Simulation summary

Q: What does r2SCAN give for Ti2PdZn (P4/mmm) (under biaxial strain of -2% in the (001) plane)?
A: The DOS near E_F (about ±0.2 eV) is 1.012 states/eV per atom and the average Fermi velocity is 2.631 10⁵ m/s.

Task: estimate the AM05 result for tetragonal MoO2.
Answer: DOS near E_F (about ±0.2 eV) 0.667 states/eV per atom, spin polarization ratio near the Fermi energy 30.20 % and maximum local spin moment 0.961 μB

Task: estimate the PBEsol result for NbMoO5 (Amm2) (uniaxial strain ε = -1% along [001]).
Answer: DOS near E_F (about ±0.2 eV) 0.298 states/eV per atom, spin polarization ratio near the Fermi energy 28.53 %, maximum local spin moment 0.456 μB, E_strain 1.011 meV/atom and applied uniaxial stress (σ > 0 for tension) -1.590 GPa

Task: estimate the PBE result for YBiAl2O6 (I-42m).
Answer: calculated smallest direct gap 2.697 eV

Q: What does PBEsol give for TiV2NbO8 (Pm) (under biaxial strain of +1% in the (010) plane)?
A: The maximum first-shell bond length around vanadium is 1.982 angstrom and the strain along the (010) plane normal is -0.658 %.

Q: What does r2SCAN give for alpha-CsCl (Pm-3m) (at 0.5 GPa)?
A: The calculated smallest direct gap is 5.843 eV.
Measurements on CsCl (Pm-3m) at ambient pressure find a band gap of 8.3 eV.

Q: What does PBE give for TiMoN2 (P-3m1) (under biaxial strain of +1.5% in the (0001) plane)?
A: The cell parameter a is 2.907 angstrom, the unit-cell parameter c is 5.530 angstrom, the theoretical density is 7.049 g/cm3, the average nearest-neighbour interatomic distance is 2.159 angstrom, the shortest Ti–neighbor distance in the first coordination shell is 2.143 angstrom and the maximum first-shell bond length around titanium is 2.143 angstrom.

Task: estimate the rigid-ion Morse (force field) result for K2NiF4-type Sr2SnO4 (I4/mmm).
Answer: atomic volume 15.0 A^3/atom

Task: estimate the PBEsol result for Ti (Fm-3m).
Answer: DOS near E_F (about ±0.2 eV) 1.642 states/eV per atom, average Fermi velocity 3.571 10⁵ m/s, Voigt–Reuss–Hill shear modulus 37.21 GPa, Hill-averaged Young's modulus 100.7 GPa, elastic stiffness coefficient c11 139.1 GPa and elastic stiffness coefficient c12 101.8 GPa
Experiment gives Ti (P63/mmc) a shear modulus of 44.8 GPa (99.0% Ti) and a Young's modulus of 107 GPa (>99% pure).

Task: estimate the PBEsol result for CdFeO2 (P4/mmm).
Answer: compression modulus 164 GPa

Task: estimate the PBEsol result for FeSb2 (Pnnm) (-0.75% biaxial strain in the (010) plane) (remark: doubtful).
Answer: DOS near E_F (about ±0.2 eV) 0.438 states/eV per atom

Q: What does AM05 give for NbN (I41md)?
A: The elastic stiffness coefficient c33 is 660.4 GPa, the elastic stiffness coefficient c44 is 232.0 GPa, the Poisson's ratio (Voigt–Reuss–Hill average) is 0.204, the polycrystalline longitudinal sound velocity is 9.051 km s⁻¹, the aggregate shear-wave velocity V_S is 5.518 km s⁻¹ and the Debye temperature from elastic constants is 824.5 K.
When NbN (hexagonal epsilon-NbN, P63/mmc) is measured, the Poisson's ratio is 0.272 (ceramic, 300 K, ultrasonic interferometry), the longitudinal speed of sound is 8.77 km/s (ceramic, 300 K, ultrasonic interferometry), the transverse speed of sound is 4.91 km/s (ceramic, 300 K, ultrasonic interferometry) and the Debye temperature is 738 K (ceramic, 300 K, from elastic constants, ultrasonic interferometry).

Q: What does LDA give for ordered Hf0.25Zr0.25Ti0.5O2 (P2) (remark: doubtful: it includes the strain energy of another functional's geometry)?
A: The formation energy from the elements is -3.58 eV atom⁻¹.

Task: estimate the B3LYP result for SnGeS2Se2 (Pm) (+0.8% uniaxial strain along [001]).
Answer: calculated smallest direct gap 1.495 eV

Task: estimate the MACE-MPA-0 (machine-learned potential) result for NiZn (R-3m) (started as CuPt type).
Answer: formation energy from the elements -0.14 eV atom⁻¹

Task: estimate the LDA (VWN) result for TaNbGe (P3m1).
Answer: DOS near E_F (about ±0.2 eV) 0.541 states/eV per atom and average Fermi velocity 4.219 10⁵ m/s

Q: What does EAM (force field) give for TiNiCu2Al8 (P422) (under biaxial strain of -1.2% in the (110) plane)?
A: The atomic volume is 16.6 A^3/atom.

Task: estimate the PBE result for HfWN2 (P3m1).
Answer: DOS near E_F (about ±0.4 eV) 0.327 states/eV per atom

Q: What does r2SCAN give for SrBiSi2 (P4/mmm) (P = 0.5 GPa) (remark: doubtful)?
A: The average Fermi velocity is 5.861 10⁵ m/s.

Q: What does PBE give for NaBaHfBiO6 (P4/nmm) (remark: doubtful)?
A: The directionally averaged hole effective mass (harmonic mean) is 1.435 m0.

Task: estimate the PBEsol result for Nd2ZnO4 (I4/mmm).
Answer: formation energy from the elements -2.80 eV atom⁻¹

Task: estimate the PBE+D3(BJ) result for MoOS (P4/nmm).
Answer: DOS near E_F (about ±0.2 eV) 0.569 states/eV per atom

Q: What does PBEsol give for a 2D sheet of TlGaSSe?
A: The average nearest-neighbour interatomic distance is 2.527 angstrom, the thickness excluding van der Waals radii is 5.050 angstrom, the cell parameter a is 3.831 angstrom and the mean Tl-site bond distance (CN = 4) is 2.577 angstrom.

Q: What does r2SCAN give for RbYOTe (Pmm2)?
A: The formation energy from the elements is -2.01 eV atom⁻¹.